PbSn4Se5 (I4/mmm)
functional: DFT-PBEsol
cell volume per atom: 26.7 A^3/atom

MgAgAs-type LuNiSb
functional: DFT-r2SCAN
cell volume per atom: 20.1 A^3/atom
measured: volume 20.04 Å³/atom (diffraction)

Ba2 Hf1 O6 Zr1 (P4/mmm, No. 123), -1.6% biaxial strain parallel to (110)
functional: DFT-PBEsol
cell volume per atom: 14.1 A^3/atom

lithium cuprate (Immm, No. 71)
functional: DFT (LDA)
cell volume per atom: 9.3 A^3/atom
measured: volume 9.80 Å³/atom (diffraction)